Calculated properties

HSE06 predicts that gallium replacing copper in orthorhombic Cu2O2Sr [No. 70] (1 of 12 replaced) has a computed widest band gap in the vicinity of the Fermi level of 1.997 eV and a computed E_LUMO − E_HOMO of 1.997 eV. In experiments on undoped Cu2O2Sr (I41/amd), the band gap is 3.3 eV (298 K). HSE06 gives trigonal HfS3Se7Sn4 [No. 156] a computed widest band gap in the vicinity of the Fermi level of 0.921 eV and a computed E_LUMO − E_HOMO of 0.921 eV. HSEsol gives orthorhombic ordered Sc0.75In0.25N [No. 65] a computed widest band gap in the vicinity of the Fermi level of 1.721 eV and a computed E_LUMO − E_HOMO of 1.721 eV. mTASK predicts that titanium replacing silicon (site 1 of 2) in 4H-CSi (25% Ti-doped) has a computed widest band gap in the vicinity of the Fermi level of 1.730 eV and a computed E_LUMO − E_HOMO of 1.730 eV. In experiments on undoped CSi (4H, P63mc), the band gap is 3.2 eV (scanning tunnelling spectroscopy). HSE06+D3(BJ) predicts that neutral astatine on the cadmium site (site 1 of 2) in rhombohedral At2Cd [No. 166] (supercell of 24 atoms) has a computed widest band gap in the vicinity of the Fermi level of 0.327 eV and a computed E_LUMO − E_HOMO of 0.000 eV. r2SCAN+rVV10 gives C substituting for Zn in ZnTe [P6422] (1 in 12) a computed widest band gap in the vicinity of the Fermi level of 0.871 eV and a computed E_LUMO − E_HOMO of 0.871 eV. Experiment gives undoped ZnTe (F-43m) a band gap of 2.26 eV. DSH predicts that rhombohedral Cd2HgSe5Zn2 [No. 160] has a computed widest band gap in the vicinity of the Fermi level of 1.407 eV and a computed E_LUMO − E_HOMO of 1.407 eV. HSE06 gives zirconium replacing titanium in a sheet of Cl2Ti (1 of 12 replaced) a computed widest band gap in the vicinity of the Fermi level of 1.496 eV and a computed E_LUMO − E_HOMO of 1.496 eV. EV93 gives monoclinic Si [No. 11] a computed widest band gap in the vicinity of the Fermi level of 1.124 eV and a computed E_LUMO − E_HOMO of 1.124 eV. Experiment gives Si (cubic, Fd-3m) a band gap of 1.11 eV. AK13 gives a neutral copper interstitial in cubic perovskite BaO3Sn (supercell of 40 atoms) a computed widest band gap in the vicinity of the Fermi level of 1.210 eV and a computed E_LUMO − E_HOMO of 0.000 eV. When undoped BaO3Sn (perovskite, Pm-3m) is measured, the band gap is 3.1 eV. r2SCAN+D3(BJ)-ATM predicts that monoclinic IrK3LiO4 [No. 15] has a computed widest band gap in the vicinity of the Fermi level of 0.913 eV and a computed E_LUMO − E_HOMO of 0.913 eV. HSE06 gives a neutral P vacancy in BaGeP2 [I-42d] (32-atom cell) a computed widest band gap in the vicinity of the Fermi level of 0.926 eV and a computed E_LUMO − E_HOMO of 0.000 eV.